DFT results

Calculations on alpha-copper indium diselenide with PET-OMAD-S (machine-learned potential) yield a volume of 24 Å³ per atom. In experiments on it, the volume is 24.24 Å³/atom (diffraction).
Calculations on InAl2Sb3 (P3m1) with PET-OMAD-S (machine-learned potential) yield a volume of 31 Å³ per atom.
Calculations on hexagonal ThCu2H2 (P6/mmm, #191) with r2SCAN+rVV10 yield a volume of 12 Å³ per atom.
Calculations on AgAl (C2/m) with PET-MAD-S 1.6 (machine-learned potential) yield a volume of 16 Å³ per atom. In experiments on AgAl (R-3m), the volume is 17.18 Å³/atom (diffraction).
Calculations on ordered Hf$_{0.5}$Zr$_{0.5}$N (C2/m) with SevenNet-l3i5 (machine-learned potential) yield a volume of 12 Å³ per atom.
Calculations on Ni$_2$Co$_3$Si$_{10}$ (R-3m) with DFT-LDA yield a volume of 12 Å³ per atom.
Calculations on HfZr3O8 (P-4m2) (-0.8% biaxial strain in the (001) plane) with GGA-PBE yield a volume of 11 Å³ per atom.
With SevenNet-0+D3(BJ) (machine-learned potential), we obtain for ScAlO3 (C2/m) a volume of 11 Å³ per atom. As measured, ScAlO3 (Pnma) has a volume of 9.30 Å³/atom (283 K, diffraction).
Calculations on Sr$_2$PbO$_4$ (strontium orthoplumbate) (Pbam) (under uniaxial strain of -1.5% in the [100] direction) with GGA-PBEsol yield a volume of 15 Å³ per atom. When unstrained Sr2PbO4 (Pbam) is measured, the volume is 15.47 Å³/atom (diffraction).
With DFT-LDA, we obtain for ordered PbSe$_{0.4}$Te$_{0.6}$ (C2/m) a volume of 30 Å³ per atom.
Calculations on ordered InSb$_{0.25}$P$_{0.75}$ (P-43m) (biaxially strained by +1.5% in the (001) plane) with GGA-PBEsol yield a volume of 28 Å³ per atom.
With GGA-PBE, we obtain for ordered K$_3$Ta$_{0.5}$Nb$_{0.5}$S$_8$ (C2) a volume of 28 Å³ per atom.
Calculations on SrZn2As2 (P-3m1) with GGA-PBEsol yield a volume of 22 Å³ per atom.
With DFT-LDA, we obtain for Sn$_3$NiP$_4$ (I-42m) (under 4 GPa) a volume of 21 Å³ per atom.
With PW91, we obtain for antifluorite magnesium plumbide (under uniaxial strain of +1.5% in the [001] direction) a volume of 28 Å³ per atom. In experiments on unstrained Mg2Pb (Fm-3m), the volume is 26.62 Å³/atom (diffraction).
Calculations on BiSbO$_4$ (bismuth antimonate) (P-4m2) (under 10 GPa) with optB88-vdW yield a volume of 13 Å³ per atom. In experiments on BiSbO4 (C2/c) at ambient pressure, the volume is 12.86 Å³/atom (293 K, diffraction).
With PET-OMat-S (machine-learned potential), we obtain for Ba$_2$Mn$_2$Sb$_3$Bi (I4mm) (biaxially strained by +3% in the (001) plane) a volume of 32 Å³ per atom.
With GGA-PBEsol, we obtain for γ-germanium nitride (Fd-3m) a volume of 10 Å³ per atom.
Calculations on CoNi3B2 (Fmm2) (-2% uniaxial strain along [001]) with GGA-PBEsol yield a volume of 8 Å³ per atom.
Calculations on SiS2 (P21/c) (+0.5% biaxial strain in the (100) plane) with PBE+D3(BJ) yield a volume of 23 Å³ per atom. Measurements on unstrained SiS2 (I-42d) find a volume of 21.34 Å³/atom (diffraction).
Calculations on SrGe$_2$ (strontium digermanide) (I4/mmm) with MACE-MPA-0 (machine-learned potential) yield a volume of 29 Å³ per atom. Measurements on SrGe2 (P-3m1) find a volume of 25.11 Å³/atom (diffraction).
With GGA-PBE, we obtain for RuSmSi (P4/nmm) a volume of 21 Å³ per atom. In experiments on it, the volume is 19.50 Å³/atom (diffraction).
Calculations on NiCo$_4$Si$_{10}$ (Immm) with SevenNet-0 (machine-learned potential) yield a volume of 13 Å³ per atom.
With rigid-ion Morse (force field), we obtain for tetragonal zirconia (remark: doubtful) a volume of 11 Å³ per atom. Experimentally, it has a volume of 11.13 Å³/atom (diffraction).
With GGA-PBEsol, we obtain for Ti$_2$TaZrSi$_4$ (Cmmm) a volume of 15 Å³ per atom.
Calculations on W$_3$Ta$_3$N$_4$ (P4mm) (under uniaxial strain of +0.5% in the [110] direction) with r2SCAN meta-GGA yield a volume of 12 Å³ per atom.
Calculations on GeSi4C5 (R3m) (at 10 GPa) with SevenNet-l3i5 (machine-learned potential) (remark: doubtful: it relaxed to a cell whose proportions differ from the given one's by over 8%) yield a volume of 11 Å³ per atom.
Calculations on NbReS4 (P-6m2) with rev-vdW-DF2 yield a volume of 18 Å³ per atom.
With PET-OMat-S (machine-learned potential), we obtain for FeCoN$_2$ (P-4m2) a volume of 10 Å³ per atom.
With PET-OMAD-S (machine-learned potential), we obtain for ordered In$_{0.4}$Ga$_{0.4}$Al$_{0.2}$Sb (C2) a volume of 31 Å³ per atom.
With rev-vdW-DF2, we obtain for HfSnVSe$_6$ (P3m1) a volume of 24 Å³ per atom.
Calculations on InGe (F-43m) with DFT-LDA yield a volume of 27 Å³ per atom.